Calculations on F8ReW (#123) with HSE06 hybrid DFT yield a V/N of 13.4 Å³/atom. With DFT (PBE), we obtain for CoFeZr (#74) a density of 8.06 g cm⁻³, a signed distance to the hull of all other phases (positive above) of 7 meV per atom, a cohesive energy of the solid of 5.68 eV per atom and an electronic DOS g(EF) of 1.17 per eV per atom. With r2SCAN meta-GGA, we obtain for LT-CoLiO2 a density of 5.14 g cm⁻³, a signed distance to the hull of all other phases (positive above) of -52 meV per atom and a cohesive energy of the solid of 4.75 eV per atom. Experiment gives CoLiO2 (layered rhombohedral, R-3m) a density of 5.05 g/cm³. Calculations on Br5Mn4N (#12) with r2SCAN+U+rVV10 yield a ΔHf of -0.96 eV per atom. Calculations on AlRbS2 (#5) with r2SCAN+rVV10 yield a density of 2.90 g cm⁻³ and a cohesive energy of the solid of 4.14 eV per atom. Calculations on Li5HF6 (P1) with HSE06 hybrid DFT yield a net magnetic moment μ of 0.00 Bohr magnetons per atom. With r2SCAN meta-GGA, we obtain for CoCrO5P (#15) a ΔHf of -2.14 eV per atom. Calculations on Ag6Ti11 (#139) with r2SCAN meta-GGA yield a net magnetic moment μ of 0.00 Bohr magnetons per atom. Calculations on AgS3Ta (#63) with HSE06 hybrid DFT yield a ΔHf of -0.79 eV per atom. With r2SCAN+rVV10, we obtain for C3Cl3N3 (#15) a V/N of 16.6 Å³/atom. When C3Cl3N3 (Pmmn) is measured, the volume is 21.63 Å³/atom (diffraction). With r2SCAN meta-GGA, we obtain for Fe3B (P6322) a maximum atomic magnetic moment μ_max of 2.50 μ_B, a magnetisation μ0M of 1.99 T, an abs(P(EF)) of 48 % and a lowest energy among non-FM spin configurations, referenced to FM of 94.7 meV per magnetic atom. When Fe3B (phase not stated) is measured, the saturation magnetisation is 1.6 T (spontaneous magnetisation, approximate). With r2SCAN meta-GGA, we obtain for U2O2Cl5 (Cmcm) a maximum atomic magnetic moment μ_max of 1.61 μ_B, a magnetisation μ0M of 0.00 T and a lowest energy among non-FM spin configurations, referenced to FM of -5 meV per magnetic atom. Calculations on RaMnSbAs (P4/nmm) with r2SCAN meta-GGA yield a net magnetic moment μ of 0.00 Bohr magnetons per atom. With r2SCAN meta-GGA, we obtain for Mn5CoGa2 (I-42d) a net magnetic moment μ of 0.28 Bohr magnetons per atom. Calculations on ordered Rb0.7K0.3Cl (#8) with HSE06 hybrid DFT yield a calculated bandgap of 5.77 eV. With r2SCAN+U, we obtain for FeMgMo2O8 (#1) a net magnetic moment μ of 0.00 Bohr magnetons per atom. With r2SCAN meta-GGA, we obtain for rock-salt BaS (Fm-3m) a density of 4.24 g cm⁻³ and a cohesive energy of the solid of 4.92 eV per atom. Experimentally, BaS (Fm-3m) has a density of 4.33 g/cm³ (cubic, theoretical density) and a cohesive energy of 217.6 kcal/mol (experimental atomization energy per formula unit). Calculations on BaBe2HfLa2O8 (#147) with HSE06 hybrid DFT yield a calculated minimum vertical gap between the valence and conduction bands of 5.80 eV, a density of 6.78 g cm⁻³ and a signed distance to the hull of all other phases (positive above) of 104 meV per atom. Calculations on CoHf4Zn3 (#229) with r2SCAN meta-GGA yield a V/N of 17.3 Å³/atom. With r2SCAN meta-GGA, we obtain for Co4Gd3Si6Zn2 (#139) a G of 75 GPa and an E of 187 GPa. Calculations on ClLi2O3V (#12) with r2SCAN+rVV10 yield a net magnetic moment μ of 0.00 Bohr magnetons per atom. Calculations on Mo3Sb3Tl (#176) (spin polarisation off) with r2SCAN+rVV10 yield a V/N of 25.1 Å³/atom. With HSE06 hybrid DFT, we obtain for N2O4Sr (#8) a V/N of 16.6 Å³/atom. Calculations on DyFe4La3O12 (#6) with r2SCAN linear response, mean field yield a Néel temperature in the mean-field approximation (linear response) of 878 K. With r2SCAN meta-GGA, we obtain for LaLu4S5 (#139) (spin polarisation off) a calculated bandgap of 0.00 eV. With r2SCAN meta-GGA, we obtain for CoO6Sb2Tc (#146) a ΔHf of -1.40 eV per atom. Calculations on B2Hg3O6 (#167) with PBE0 yield a net magnetic moment μ of 0.00 Bohr magnetons per atom. Calculations on BaGe2S5 (Fd-3m) with r2SCAN meta-GGA yield a V/N of 26.7 Å³/atom. Experiment gives BaGe2S5 (Fd-3m) a volume of 25.84 Å³/atom (diffraction). With r2SCAN meta-GGA, we obtain for Pd2SbTm (#225) a density of 11.05 g cm⁻³, a signed distance to the hull of all other phases (positive above) of 115 meV per atom and an electronic DOS g(EF) of 0.27 per eV per atom. Calculations on L10 MnPd (P4/mmm) with r2SCAN meta-GGA yield a density of 9.12 g cm⁻³, a signed distance to the hull of all other phases (positive above) of -82 meV per atom, a cohesive energy of the solid of 4.21 eV per atom and an electronic DOS g(EF) of 0.11 per eV per atom. Calculations on BF4Li (#88) with DD-r2SCANH yield a lowest direct band-to-band transition energy minus band gap in DD-r2SCANH of 0.26 eV. With r2SCAN meta-GGA, we obtain for K2InAlSe4 (I-4) a V/N of 30.7 Å³/atom.